First-principles data

With r2SCAN0, we obtain for cotunnite SrF2 a volume of 14.5 Å3/atom. In the lab, SrF2 (Fm-3m) shows a volume of 16.26 Å³/atom (diffraction).
With r2SCAN with spin-orbit coupling, we obtain for CaBiBr2 (space group R-3m) a r2SCAN+SOC band gap of 0.34 eV.
Calculations on Cs2LiCoCl6 (space group P-3m1) with r²SCAN yield a calculated band gap Eg of 1.98 eV.
Calculations on Zr3TiAl2 (space group P-6m2) with r²SCAN yield an E_form of -0.36 eV per atom.